Simulation summary

Crystal, Space group, System, Theory, Remark, Result, observed
Sn₂Ge₃SiN₈, No. 160, "uniaxially strained by +1.5% along [0001], zero transverse strain", PET-OMat-S (machine-learned potential), -, "energy relative to the unstrained cell 2.929 meV/atom; uniaxial stress, positive in tension 5.464 GPa", -
MgYAlSi2, P3m1, -, DFT (PBEsol), -, density of states within about 0.2 eV of the Fermi level 0.194 states/eV per atom; shear modulus (Hill average) 48.51 GPa; Young's modulus (Hill average) 119.4 GPa; elastic constant C11 140.2 GPa; elastic constant C12 48.39 GPa; elastic constant C13 42.34 GPa, -
LaIrAl, No. 189, -, DFT-LDA, -, density of states within about 0.2 eV of the Fermi level 0.752 states/eV per atom, -
ordered Si₀.₅Ge₀.₅, No. 187, -, PBE0-1/3, -, calculated band gap 2.01 eV, "Si0.5Ge0.5 (alloy, amorphous): optical gap 1.45 eV (film, hydrogenated a-Si,Ge:H, about 50 at.% Ge, glow discharge, Tauc plot)"
HfSnTiSe₆, No. 8, -, rVV10, doubtful: the cell and its end members may not have kept one structure, energy of mixing from Hf2TiSe6 and Sn2TiSe6 in the C2/m structure 8.664 meV/atom, -
Ca₃Ta₂O₈, No. 166, -, SevenNet-0 (machine-learned potential), -, energy of formation -2.97 eV/atom, -
HfCoZn, Cmcm, -0.75% uniaxial strain along [100], HSE06 hybrid DFT, without LO-TO splitting, top optical phonon 263 cm-1, -
RhPt₂Al₂, No. 12, -, HSE06 hybrid DFT, -, density of states within about 0.4 eV of the Fermi level 0.178 states/eV per atom, -
RbAuSe, Cmcm, -, MACE-MPA-0 (machine-learned potential), -, volume 34.9 Å³/atom, volume 31.76 Å³/atom (diffraction)
ordered SrS₀.₂₅Se₀.₇₅, No. 65, in the Ba₄SSe₃ lattice, HSE06 hybrid DFT, -, calculated smallest direct gap 3.212 eV, -
NaCaAt₃, No. 194, at a pressure of 1 GPa, HSEsol, -, calculated smallest direct gap 2.333 eV, -
Ni3Ge, I4/mmm, -, SG4, -, volume 11.0 Å³/atom, -